1. BiTeCl (No. 186): GW (G0W0 from PBE) calculated Eg^dir 1.766 eV; vs lab value: band gap = 0.77 eV (an absorption edge that doping may raise slightly, at 5 K, by infrared transmission, on thin flakes)